Calculated properties

AgPt9Y2 [P4/mmm, No. 123], neutral Y vacancy, 24-atom host supercell by BEEF-vdW → density of states within about 0.4 eV of the Fermi level 0.889 states/eV per atom
Pb3MgS3Se [Cm, No. 8], (0 1 0) slab, 6.1 Å thick layer by HISS (remark: doubtful: it includes the strain energy of another functional's geometry) → surface energy 0.54 J/m²
BaIn2O4 [Fd-3m], neutral Ba vacancy, 28-atom cell, from the pure elements by DFT (r2SCAN) → defect formation energy 8.70 eV
Mg3Hg2Se5 [I-4m2], (100) surface, 4.3 Å film by DFT (PBEsol) → ionization potential 5.61 eV
W3CrB4 [P1] by hybrid DFT (HSE06) → density of states within about 0.4 eV of the Fermi level 0.299 states/eV per atom
Co2Ni3Al2 [C2/m], (100) surface, 7.5 Å film by hybrid DFT (HSE06) (remark: doubtful) → work function 4.07 eV
zirconium orthogermanate [P4/nbm, No. 125] by DFT (r2SCAN) → volume 10.3 Å³ per atom [measured: ZrGeO4 (I41/a): volume 10.41 Å³/atom (diffraction)]
Ba2CaMoO6 [C2/m], (010) surface, 11.7 Å film by hybrid DFT (HSE06) (remark: doubtful: it includes the strain energy of another functional's geometry) → surface energy 0.91 J/m²
Y3GeC [Pm-3m, No. 221] by DFT (r2SCAN) → density of states within about 0.4 eV of the Fermi level 0.416 states/eV per atom, shear modulus (Hill average) 67.15 GPa, Young's modulus (Hill average) 160.5 GPa, elastic constant C11 200.8 GPa, elastic constant C12 31.19 GPa, elastic constant C44 57.41 GPa
Rh3Si [I4/mcm, No. 140], (1 0 1) slab, 10.8 Å thick layer by DFT (r2SCAN) → density of states within about 0.2 eV of the Fermi level 0.893 states/eV per atom
Pd6Sr2BSi [R-3m, No. 166], substitutional La impurity at the Sr site, 1/8 substitution by DFT (r2SCAN) → lattice constant a 5.907 Å, lattice constant c 17.95 Å, mean distance from the doped site to its 22 nearest neighbours 3.515 Å, change in volume per atom -0.050 %
Sn4Zn [Ccce, No. 68] by DFT (PBEsol) → energy of formation 0.03 eV per atom
ZnCuPt2 [I4/mmm, No. 139], (1 0 0) slab, 5.9 Å thick layer by DFT (r2SCAN) → density of states within about 0.2 eV of the Fermi level 0.469 states/eV per atom
copper(II) tantalate [P-1, No. 2] by DFT (PBEsol) (remark: not the ground state; doubtful: the gap is so narrow that the bands may be inverted) → mean electron mass 1.89 electron masses
Au4Ca2SO7 [P1, No. 1], middle one of the dopant pairs by SevenNet-0 (machine-learned potential) → interaction energy of the pair (negative for attraction) 0.000 eV
Ga4BAs3Sb2 [R3m, No. 160], (11-20) slab, 8.0 Å thick layer by HISS → calculated band gap 1.33 eV
gallium(III) nitride [P-6m2, No. 187] by rev-vdW-DF2 → elastic constant C44 15.24 GPa, Poisson's ratio (Hill average) 0.289 [measured: GaN (P63mc): Poisson's ratio 0.183 (298 K)]
HNiOCl [R3m, No. 160], (0 1 0) slab, 4.9 Å thick layer by DFT (PBEsol) → net moment 0.50 μB per atom
Zn3HgS3Se [P3m1, No. 156], substitutional Ag impurity at the Hg site (next to 4 S), dopant: Ag, 25% by DFT (r2SCAN) (remark: doubtful) → net spin moment of the cell 0.491 μB, largest spin moment on one atom 0.201 μB
ordered Hf0.25Zr0.75S2 [Cm, No. 8] by rev-vdW-DF2 → energy of formation -1.71 eV per atom
Ta5TiC3 [R3, No. 146], neutral Ti vacancy, 36-atom host supercell by DFT (PBEsol) → density of states within about 0.4 eV of the Fermi level 0.519 states/eV per atom
HgZnS2 [R3m], (11-20) surface, 5.9 Å film by DFT (PBEsol) → electron affinity 4.29 eV
Zr2TiNi [P4mm] by DFT (r2SCAN) → energy of formation -0.17 eV per atom
SnCu3 [P63/mmc, No. 194], (0001) slab, 8.5 Å thick layer by WC → density of states within about 0.2 eV of the Fermi level 0.282 states/eV per atom
CdI2-type hafnium(IV) telluride by vdW-DF3-opt1 → density of states within about 0.4 eV of the Fermi level 0.268 states/eV per atom
Bi4SnS7 [P-3m1, No. 164], substitutional As impurity at the S site (site 2 of 4), 1/21 substitution by r2SCAN+rVV10 → substitution energy 1.35 eV
beryllium dihydride [I-42d, No. 122], (1 1 0) slab, 11.1 Å thick layer by r2SCAN+rVV10 → ionization potential 7.88 eV
Nb2W3Mo2 [R-3m] by SCAN+rVV10 → density of states within about 0.4 eV of the Fermi level 0.444 states/eV per atom
Zr2TiAl3 [P63/mmc] by r2SCAN+SOC → density of states within about 0.4 eV of the Fermi level 0.862 states/eV per atom
FeCuSb [R3m, No. 160] by SOGGA → net moment 0.77 μB per atom [measured: FeCuSb (P4/nmm): saturation moment per atom 0.5667 μB (polycrystal, 2 K, SQUID magnetometry)]
Ru4TbP12 [Im-3, No. 204] by PBEsol+SOC → density of states within about 0.4 eV of the Fermi level 0.454 states/eV per atom, largest spin moment on one atom 5.596 μB, largest orbital moment on one atom, in size 1.722 μB
ZrPd2Ag [P4/mmm], (110) surface, 4.8 Å film by vdW-DF-cx → density of states within about 0.2 eV of the Fermi level 0.400 states/eV per atom